CsTiBr3 (P63/mmc): theory against experiment

Lattice constant a. Calculations give 7.976 Å with PBE and 7.691 Å with PBEsol. In the lab it is 7.64 Å (hexagonal) and 7.656 Å (diffraction).

Lattice constant c. Calculations give 6.018 Å with PBE and 5.847 Å with PBEsol. Measurements give 6.16 Å (hexagonal) and 6.357 Å (diffraction).

Volume. Calculations give 32.99 Å³/atom with SevenNet-l3i5 (machine-learned potential), 33.41 Å³/atom with PET-OMat-S (machine-learned potential), 34.31 Å³/atom with MACE-MPA-0 (machine-learned potential), 32.26 Å³/atom with r2SCAN+U+rVV10, 28.26 Å³/atom with LDA, 29.93 Å³/atom with PBEsol, 33.2 Å³/atom with PBE, 32.71 Å³/atom with SevenNet-0 (machine-learned potential), 32.81 Å³/atom with r²SCAN and 31.27 Å³/atom with r2SCAN+rVV10. In the lab it is 32.27 Å³/atom (diffraction).